Simulation summary

As measured, CaSiN2 (orthorhombic, Pbca) has an optical gap of 4.16 eV (approximate value, diffuse reflection spectrum). At the HSE06 level, calcium silicon nitride (space group I$\bar{4}$2d) shows a computed largest gap near E$_{F}$ of 5.407 eV and a computed energy separation between the highest filled and lowest empty states of 5.407 eV.

According to PET-OMat-S (machine-learned potential), the (11-20) surface of Co2Pd3Ni (space group P3m1) (5.3 Å film) has a surface formation energy of 1.7 J/m².

In the lab, LiGaO2 (Pna21) shows a volume of 10.75 Å³/atom (diffraction). At the MACE-MPA-0 (machine-learned potential) level, lithium metagallate (space group I$\bar{4}$2d) shows a volume per atom of 11 Å³ per atom.

According to r²SCAN+rVV10, B2 LaIn has a density of electronic states g(E) within roughly 0.4 eV on either side of the Fermi level of 0.592 states/eV per atom.

According to SOGGA, the point defect $\mathrm{P_{C}}$ in TiSiC$_{2}$ (space group P$\bar{4}$m2) (dopant: P, 12.5%) (remark: doubtful) has a cell spin magnetic moment of 0.125 μB and a largest local spin magnetic moment μ$_{spin}$ of 0.023 μB.

According to PBEsol+D3, the (100) surface of In2Ga3Sb5 (space group I-4m2) (4.4 Å film) has an E$_{vac}$ − E$_{VBM}$ of 4.7 eV.

At the r2SCAN level, the (110) face of TiNb$_{2}$Mn$_{3}$ (space group P4/mmm) (4.2 Å thick) (remark: doubtful) shows a total magnetic moment per atom of 0.8 Bohr magnetons per atom.

According to LDA, the (100) surface of Sn2Te5 (space group C2/m) (5.8 Å film) has an E$_{vac}$ − E$_{CBM}$ of 3.7 eV.

At the r²SCAN+rVV10 level, the point defect $\mathrm{Al_{In}}^{×}$ (site 2 of 3) in Sc$_{4}$In$_{3}$AlN$_{8}$ (space group Pm) (periodic cell with 32 atoms) shows a computed largest gap near E$_{F}$ of 1.452 eV and a computed energy separation between the highest filled and lowest empty states of 1.452 eV.

According to EAM (force field), Zr$_{4}$CoPt (space group I422) (remark: without LO-TO splitting) has a highest Γ-point phonon frequency of 234 cm-1.

According to PBEsol, CuAlSeTe (space group Cc) (remark: doubtful) has a mean high-frequency relative permittivity of 9.447 and a mean long-wavelength refractive index of 3.074.

At the AM05 level, the (110) surface of WCr5 (space group C2/m) (11.0 Å film) shows a density of electronic states g(E) within roughly 0.2 eV on either side of the Fermi level of 0.996 states/eV per atom.

In the lab, ZnTe (F-43m) shows an electron affinity of 3.5 eV (300 K). At the HSE06 level, the (100) surface of ZnTe (space group Pmmn) (8.6 Å film) shows an E$_{vac}$ − E$_{CBM}$ of 3.3 eV.

According to r²SCAN+rVV10, the point defect $\mathrm{Pd_{i}}^{×}$ in Y$_{2}$Rh$_{3}$PdIn$_{2}$ (space group P3m1) (periodic cell with 32 atoms) has a density of electronic states g(E) within roughly 0.4 eV on either side of the Fermi level of 0.533 states/eV per atom.

According to LDA, the (010) face of In$_{2}$B$_{2}$PAs$_{3}$ (space group Cm) (5.6 Å thick) has an E$_{vac}$ − E$_{VBM}$ of 5.1 eV.

At the r²SCAN+D3(BJ) level, the point defect $\mathrm{Ca_{Ta}}$ (site 1 of 2) in 4Hb-tantalum disulphide (space group P6$_{3}$/mmc) (1 in every 12 substituted) shows a density of electronic states g(E) within roughly 0.4 eV on either side of the Fermi level of 0.450 states/eV per atom.

According to sX-LDA, the (100) face of AgIBr$_{2}$ (space group C2/m) (14.7 Å thick) has an E$_{vac}$ − E$_{CBM}$ of 5.3 eV.

At the PBEsol level, the (100) face of HfMoGe (space group Pnma) (13.9 Å thick) shows a density of electronic states g(E) within roughly 0.2 eV on either side of the Fermi level of 0.527 states/eV per atom.

At the HSEsol level, TaSnSSe$_{3}$ (space group Pm) shows a computed energy band gap of 0.0 eV.

At the HSE06 level, the (001) surface of Sc5S2 (space group C2/c) (15.5 Å film) shows an E$_{vac}$ − E$_{F}$ of 3.4 eV.

According to r2SCAN, a (110)-oriented film of Ba$_{4}$Mg$_{5}$Y (around 12 Å in thickness, indices relative to the ordered structure's axes, outermost Ba exchanged for Sr) has an E$_{vac}$ − E$_{F}$ of 2.8 eV.

According to PET-OMat-S (machine-learned potential), LaY$_{5}$C$_{3}$Se$_{3}$ (space group Cm) has a G$_{VRH}$ of 60.00 GPa, a polycrystalline Young's modulus (Hill) of 147.5 GPa, a maximum zone-centre vibrational frequency of the computational cell of 425.9 cm-1, an enthalpy of mixing ΔH$_{mix}$ from the R$\bar{3}$m end members Y$_{2}$CSe and La$_{2}$CSe of 15.25 meV atom⁻¹, a Poisson's ratio (Voigt–Reuss–Hill average) of 0.229 and a v$_{L}$ (polycrystal) of 5.497 km/s.

According to PBEsol, a (100) film of MgScHf (about 8 Å thick) has a lattice constant a of 3.173 Å, a unit-cell edge length b of 13.23 Å, an average nearest-neighbour interatomic distance of 3.030 Å and an out-of-plane distance between the outermost atoms of 6.500 Å.

At the r²SCAN+rVV10 level, Sn substituting for Te in PtTe (space group R-3m) (1 in 14) shows a density of electronic states g(E) within roughly 0.4 eV on either side of the Fermi level of 0.429 states/eV per atom.